DFT results

* Li4NiRh3O8 (space group R-3m): r²SCAN calculated band gap 0.00 eV
* ferroelectric NaNO₂: HSE calculated band gap 4.36 eV; vs measured: optical gap 3.22 eV (77 K, optical absorption onset)
* CsCrF₃ (space group Cc): r2SCAN+rVV10 calculated band gap 1.53 eV
* K₂Cu₂Zr₃Se₈ (space group C2/m): GGA-PBE calculated band gap 0.38 eV